Calculated properties

orthorhombic FePd₅ (Cmmm), (010) facet, 5.7-Å-thick slab
functional: HSE
calculated bandgap energy: 0.0 eV

tetragonal HfPd₂Cu (P4/mmm), (110) facet, 7.1-Å-thick slab
functional: r²SCAN
calculated bandgap energy: 0.0 eV

tetragonal Zr₂TaGe₂ (P4/mbm), (101) facet, 9.9-Å-thick slab
functional: HISS
calculated bandgap energy: 0.0 eV

monoclinic Pt₅Al (C2/m), (100) facet, 5.7-Å-thick slab
functional: r2SCAN+SOC
calculated bandgap energy: 0.0 eV

monoclinic SrCo₃Rh₂P₂ (Cm)
functional: r²SCAN
calculated bandgap energy: 0.0 eV

orthorhombic Ta₅Co (Cmmm), (010) facet, 13.3-Å-thick slab
functional: HSE12
calculated bandgap energy: 0.0 eV

Ag₂In, (101) thin film, ≈8-Å-thick layer, film plane {610} in the underlying cubic frame, outermost In exchanged for Au
functional: HSE
calculated bandgap energy: 0.0 eV

zircon-type scandium vanadate (I4₁/amd), (110) facet, 9.6-Å-thick slab
functional: r2SCAN+D3(BJ)-ATM
calculated bandgap energy: 3.0 eV
experiment: bulk ScVO4 (I41/amd): optical gap 3.49 eV (77 K, lowest band of the luminescence excitation spectrum)

Nb4N5 (I4/m)
functional: r²SCAN
calculated bandgap energy: 0.0 eV

Pd₆Sn₂Si, (101̄0) thin film, thickness ≈ 12 Å, indices referred to the ordered cell, Ag substituted for the outermost Pd
functional: HISS+SOC
calculated bandgap energy: 0.0 eV

tetragonal BaMg₂Si₂ (I4/mmm), (100) facet, 9.2-Å-thick slab
functional: HSEsol
calculated bandgap energy: 0.0 eV

cubic PtS₂ (platinum disulfide) (Fd3̄m), (001) facet, 5.0-Å-thick slab
functional: LDA
calculated bandgap energy: 0.0 eV
experiment: bulk PtS2 (P-3m1): band gap 0.95 eV (layer-type structure)

Sr2PtH6 (Cmce)
functional: N12-SX
calculated bandgap energy: 2.2 eV

rhombohedral Pt₃NiO₈ (R3̄m), 2D form, 1L
functional: PBEsol+DMFT
calculated bandgap energy: 0.0 eV

BaSrSn2Zn2Sb4 (Cm)
functional: HSE
calculated bandgap energy: 0.0 eV

orthorhombic La₅PAs₄ (Immm)
functional: r²SCAN
remark: doubtful: the gap is so narrow that the bands may be crossed or inverted
calculated bandgap energy: 0.1 eV